How well do first-principles methods describe TmPdGa2 (Cmcm)?

Volume. Calculations give 17.79 Å³/atom with r²SCAN and 18.3 Å³/atom with PBE. In the lab it is 17.85 Å³/atom (diffraction).